Calculated properties

compound  space group  case  experimental value  theory  remark  result
Zn2Cd2S2SeTe  P-4  2 + 2 superlattice  -  Stillinger-Weber (force field)  -  volume per atom 25.1 Å³/atom
La₂CoNi  P-6m2  4 + 4 superlattice  -  WC  doubtful: it includes the strain energy of another functional's geometry  E_form -0.03 eV/atom
Y2SnGe  Amm2  1 + 1 superlattice  -  r²SCAN+D3(BJ)  doubtful: it includes the strain energy of another functional's geometry  E_form -0.94 eV/atom
TaPd₃  Pmmn  -  TaPd3 (I4/mmm): volume 15.01 Å³/atom (diffraction)  MACE-MPA-0 (machine-learned potential)  -  volume per atom 15.5 Å³/atom
BaAg2Pd  Cmcm  -  -  DFT (r2SCAN)  -  N(E) within ~0.4 eV of E_F 0.369 states/eV per atom
Y₃ZnN  P4/mmm  -  -  r²SCAN-L  -  N(E) within ~0.4 eV of E_F 0.855 states/eV per atom
TiPdNiAl  F-43m  -  -  hybrid DFT (HSE06)  doubtful: it includes the strain energy of another functional's geometry  E_form -0.73 eV/atom
Co₂ZnSi  P4/mmm  -  -  WC  doubtful: it includes the strain energy of another functional's geometry  E_form -0.39 eV/atom